compound; symmetry; case; theory; remark; result; measured
Al₂YScN₄; P2/m, monoclinic; -4.5% biaxial strain in the (010) plane, other dimensions held; PBEsol; -; "energy difference ΔE with respect to the unstrained lattice 80.12 meV/atom; mean biaxial stress (tension positive) -29.68 GPa"; -
Sc₂Cd₃SiO₈; Cm, monoclinic; -; r2SCAN; doubtful: it includes the strain energy of another functional's geometry; heat of formation -2.3 eV/atom; -
Si3Ge; P-4m2; -; HSE03; -; calculated E_g 0.8 eV; -
ordered Sc₀.₅Al₀.₅N; C2/m, monoclinic; -3% uniaxial strain along [001], other dimensions held; PBE; -; "energy difference ΔE with respect to the unstrained lattice 12.31 meV/atom; σ_uniaxial (tensile > 0) -13.49 GPa"; -
MnCdO2; P4/mmm; on the lattice of MgCdO2; LDA; -; magnetization M 1.2 μB/atom; -
ordered Si₀.₅Sn₀.₅; Pm3̄m, cubic; -; PBE; -; heat of formation 0.5 eV/atom; -
HgCaOS; P6₃mc, hexagonal; -; SevenNet-0 (machine-learned potential); -; "elastic stiffness coefficient c44 27.10 GPa; Poisson's ratio (Voigt–Reuss–Hill average) 0.319; longitudinal wave speed c_L in a polycrystal 4.254 km/s; speed of sound (shear waves, polycrystal) 2.192 km/s; Debye temperature from elastic constants 266.9 K"; -
ordered ZnS₀.₈Se₀.₂; R3m, rhombohedral; -; Stillinger-Weber (force field); -; elastic stiffness coefficient c44 25.39 GPa; -
beta-tridymite SiO₂; -; +2.4% uniaxial strain along [11-20], other dimensions held; r2SCAN; doubtful; direction-averaged hole mass m_h (harmonic mean) 1.488 m_e; -
ordered Si₀.₅Ge₀.₅; R3̄m, rhombohedral; -; PBEsol; -; "length of lattice vector a 3.922 Å; c-axis lattice parameter 38.44 Å; volumetric mass density 3.918 g/cm^3; avg. NN distance r_NN 2.392 Å"; -
Si₂CGe; R3m, rhombohedral; -; LDA; -; average volume per atom 14 Å^3/atom; -
zincite (ZnO); -; -0.75% biaxial strain in the (0001) plane; SevenNet-0 (machine-learned potential); -; average volume per atom 12 Å^3/atom; unstrained ZnO (P63mc): volume = 11.80 Å³/atom (diffraction)